Calculated properties

With HSE06, we obtain for Ag3LaGa2O6 (C2/m) (-2% uniaxial strain along [100]) a volume of 13.9 Å³ per atom.
Calculations on Zn2Co3Nb2 (R-3m, rhombohedral) (spins ferromagnetic) with r2SCAN-L yield a volume of 14.1 Å³ per atom.
With PBEsol, we obtain for zircon-type HfSiO4 (-1% biaxial strain in the (001) plane) a volume of 10.6 Å³ per atom. Experiment gives unstrained HfSiO4 (I41/amd) a volume of 10.73 Å³/atom (diffraction).
Calculations on FeRuBi2O6 (P4/mmm, tetragonal) with PBEsol yield a volume of 11.8 Å³ per atom.